Simulation summary

[revPBE] rhombohedral LaCuNCl [R3m]: formation energy from the elements = -1.09 eV/atom
[PBE+D3(BJ)] orthorhombic ordered WS1.5Te0.5 [Imm2]: formation energy from the elements = -0.70 eV/atom
[DFT (r2SCAN)] rock-salt tin(II) telluride [Fm-3m], at 2 gigapascals: atomic volume = 30.8 Å³ per atom; vs observed: SnTe (Fm-3m) at ambient pressure: volume = 31.55 Å³/atom (diffraction)
[PET-OMAD-S (machine-learned potential)] trigonal NbVN2 [P3m1], +1% (0001) biaxial strain, out-of-plane dimension fixed: E_strain = 4.036 meV/atom, mean in-plane normal stress in the tension-positive convention = 6.606 GPa
[DFT (r2SCAN)] HfMoN2 [P-3m1], +1.6% biaxial strain in the (11-20) plane: ε_⊥ (normal to the (11-20) plane) = -1.115 %
[DFT-PBE] hexagonal V7Ni6B8 [P6/m]: formation energy from the elements = -0.55 eV/atom
[DFT-PBE] trigonal La2MgIn9 [P-3m1], +1.5% equibiaxial strain in (0001): atomic volume = 27.6 Å³ per atom
[DFT-PBEsol] tetragonal Ag2Cd [I4/mmm], -0.75% equibiaxial strain in (001): electronic density of states near the Fermi level (within about 0.2 eV) = 0.285 states/eV per atom, E_strain = 0.846 meV/atom, mean in-plane normal stress in the tension-positive convention = -0.785 GPa
[DFT (r2SCAN)] HfZr2TiO8 [P2/m]: atomic volume = 12.2 Å³ per atom
[DFT-PBE] Cs2SnBr3I3 [Fmm2], +0.75% biaxial strain in the (001) plane: longest I bond length in the first coordination shell = 2.899 Å, ε_⊥ (normal to the (001) plane) = -0.750 %
[DFT-PBE] rhombohedral ErSmMn3Co14 [R3m]: a-axis length = 8.433 Å, unit-cell parameter c = 12.15 Å
[DFT-PBEsol] tetragonal TeMoS6 [P4/mmm], at 4 gigapascals: a-axis length = 4.739 Å, unit-cell parameter c = 9.548 Å, mass density = 3.221 g/cm3, mean NN distance = 2.326 Å, ⟨d⟩ from the Te site to its 6 NNs = 2.420 Å
[rigid-ion Morse (force field)] tetragonal BaSrZr2O6 [P4/mmm], under uniaxial strain of +1.6% in the [001] direction: atomic volume = 14.7 Å³ per atom
[HSE06@PBE] rhombohedral InGaO3 [R3c], +3% equibiaxial strain in (0001): theoretical direct gap E_g,dir = 2.943 eV; vs observed: unstrained InGaO3 (β-Ga2O3 type, C2/m): band gap = 3.3 eV (approximate)
[DFT (r2SCAN)] monoclinic Ti2CN [C2/m]: electronic density of states near the Fermi level (within about 0.4 eV) = 0.306 states/eV per atom, ΔE relative to the Cm configuration = 3.233 meV/atom
[DFT (r2SCAN)] stannous oxide, sheet: electron effective mass = 0.51 m_e
[HSE06@PBE] trigonal BAl2N3 [P3m1]: theoretical direct gap E_g,dir = 5.443 eV
[SevenNet-l3i5 (machine-learned potential)] hexagonal MoSn2 [P6222], -0.8% equibiaxial strain in (0001) (remark: doubtful: it relaxed to a cell whose proportions differ from the given one's by over 8%; without LO-TO splitting): highest Γ-point phonon frequency = 182 1/cm
[DFT-PBEsol] orthorhombic MoWO5 [Cmmm]: electronic density of states near the Fermi level (within about 0.4 eV) = 0.358 states/eV per atom, ΔE relative to the I4mm configuration = -2.492 meV/atom
[GFN1-xTB (tight binding)] trigonal In6P5As [P3m1]: single-crystal elastic constant C44 = 18.09 GPa
[DFT (LDA)] orthorhombic SiZr3O8 [Pmm2]: formation energy from the elements = -3.48 eV/atom
[DFT (r2SCAN)] MnP-type iridium monosilicide: lowest optical-branch frequency at the BZ center (negative for an imaginary mode) = 86.64 1/cm
[PBE+D3(BJ)] LiMgBi [P4/nmm]: formation energy from the elements = -0.41 eV/atom
[DFT (r2SCAN)] Cs3Cl2Br [P-6m2]: electron effective mass = 0.42 m_e